Simulation summary

rhombohedral Ba2BiTaO6 / HSE06 hybrid DFT / theoretical largest gap near EF: 3.618 eV / theoretical ε(lowest unoccupied) − ε(highest occupied): 3.618 eV; vs lab value: Ba2BiTaO6 (R-3): band gap = 3.2 eV (film, 40 nm, optical absorption)
Rb2NaIrBr6 [P-3m1], (10-10) surface, 6.4 Å film / vdW-DF / theoretical smallest direct gap: 1.952 eV
intermetallic Hf2Pt3Pd [P4mm] / HSE12s / D(E) averaged from about 0.2 eV below to about 0.2 eV above EF: 0.455 states/eV per atom
intermetallic Ca4Mg2CoRh3 [C2] / HISS / theoretical band-gap energy: 0.0 eV
D019 MoIr3, Pd substitutional on Ir, 1 in 18 / r2SCAN meta-GGA / D(E) averaged from about 0.4 eV below to about 0.4 eV above EF: 0.640 states/eV per atom
YNi2Cu4 [I4/mmm], (101) surface, 3.8 Å film / HSE06 hybrid DFT / theoretical band-gap energy: 0.0 eV
Hg3Zn2SeTe4 [Imm2], (010) surface, 6.6 Å film / DFT-LDA / ionisation energy: 5.1 eV
intermetallic CrRh3 [P-6m2], Cu substitutional on Rh (next to 3 Cr and 9 Rh), 1 in 27 / r2SCAN-L (remark: doubtful: it includes the strain energy of another functional's geometry) / ΔE_sub: 0.7 eV
hexagonal PdTe (10-10) surface, 7.2 Å film / WC (remark: doubtful) / D(E) averaged from about 0.2 eV below to about 0.2 eV above EF: 0.554 states/eV per atom
gold copper germanide (Au4Cu4Ge) [I4/mmm] / PET-MAD-S 1.6 (machine-learned potential) / elastic stiffness c44: 35.43 GPa / Voigt-Reuss-Hill Poisson ratio ν_VRH: 0.424 / longitudinal acoustic velocity (polycrystalline average): 3.329 km s⁻¹ / transverse elastic wave velocity in the polycrystal: 1.212 km s⁻¹ / θD^el: 166.0 K
cesium thallium chloride (Cs2TlCl5) [I4mm] / PET-OMAD-S+D3(BJ) (machine-learned potential) (remark: without LO-TO splitting) / ω_max(Γ): 282 cm⁻¹
strontium phosphide (Sr3P2) [P-3m1], (10-10) face, 17.6 Å film / DFT-LDA (remark: doubtful: it includes the strain energy of another functional's geometry) / surface formation energy: 1.2 J/m²
niobium titanium carbide (Nb2Ti3C5) [C2/m], (100) face, 13.3 Å film / DFT (PBEsol) / WF: 3.9 eV
SrPt2O6 [P-31m], neutral Pt interstitial, 27-atom cell, from the pure elements / LAK (remark: doubtful: it includes the strain energy of another functional's geometry) / ΔEf: -1.8 eV
Bi3Sb3Se4S2Te3 [P1] / vdW-DF-C09 (remark: doubtful: it includes the strain energy of another functional's geometry) / mixing energy relative to Bi6Se4S2Te3 and Sb6Se4S2Te3 in the P-1 structure: -7.515 meV per atom
Mo2CoNi [I4/mmm], (100) surface, 7.4 Å film / r2SCAN meta-GGA / D(E) averaged from about 0.2 eV below to about 0.2 eV above EF: 0.823 states/eV per atom / DOS spin polarization near EF: 10.49 % / largest on-site spin moment: 1.584 Bohr magnetons
intermetallic Ru4CoAl5 (110) surface [P4/mmm], 6.3 Å film / r2SCAN meta-GGA / surface formation energy: 2.4 J/m²
tantalum niobium carbide (TaNbC2) [P-1] / TM / D(E) averaged from about 0.4 eV below to about 0.4 eV above EF: 0.340 states/eV per atom
lithium tin bismuth telluride (LiSn3BiTe5) [R3m], (11-20) face, 6.6 Å film / HSEsol / theoretical smallest direct gap: 0.776 eV
Cu2HfP2 [P-3m1], (10-11) surface, 8.6 Å film / MS-PBEl / WF: 5.2 eV
yttrium scandium arsenide (Y5Sc3As8) [R-3m], neutral Y vacancy defect (site 1 of 3), 32-atom cell, from the pure elements / DFT (PBEsol) / ΔEf: 6.3 eV
intermetallic NbRhPtCu [I-4m2], Pd substitutional on Rh, 1 in 8 / r2SCAN meta-GGA / ΔE_sub: 0.2 eV
barium iron rhodium phosphide (BaFeRhP2) [I-4m2] / r2SCAN meta-GGA / D(E) averaged from about 0.4 eV below to about 0.4 eV above EF: 0.438 states/eV per atom / GH: 58.21 GPa / Hill-averaged Young's modulus: 145.8 GPa / elastic stiffness c11: 208.9 GPa / elastic stiffness c12: 71.08 GPa / elastic stiffness c13: 54.94 GPa
strontium tantalum oxide (SrTa4O11) [P6322], Au substitutional on Ta (site 1 of 2), 1 in 8 / DFT (PBEsol) / ΔE_sub: 11.5 eV
RbCdInCl6 [P312], (11-20) surface, 6.7 Å film / r2SCAN meta-GGA / E_vac − E_CBM: 3.9 eV
magnesium mercury zinc sulfide (MgHg2ZnS4) [R3m], (11-20) face, 4.0 Å film / DFT (PBEsol) / E_vac − E_CBM: 3.6 eV
intermetallic Ti4IrCu (110) surface [P4/mmm], 6.4 Å film / HSE03 / D(E) averaged from about 0.2 eV below to about 0.2 eV above EF: 0.790 states/eV per atom
intermetallic CoPt5 [Cmmm] / r2SCAN+rVV10 / magnetization M: 0.6 Bohr magnetons per atom
intermetallic Ta3Ir5 [Cmmm], neutral antisite Ir on the Ta sublattice (next to 10 Ir and 2 Ta), 32-atom cell, Ir-rich / r2SCAN meta-GGA / ΔEf: -0.7 eV
magnesium vanadium nitride (MgVN2) [R-3m], (10-10) face, 6.7 Å film / HSE06 hybrid DFT / largest on-site spin moment: 1.354 Bohr magnetons
intermetallic TaNbWMo3 [P21/m] / SevenNet-l3i5 (machine-learned potential) / volume: 17 Å³ per atom
GeHfO3 [R3m], Al substituting for Ge, 1 in 7 / r2SCAN meta-GGA / theoretical largest gap near EF: 1.857 eV / theoretical ε(lowest unoccupied) − ε(highest occupied): 1.857 eV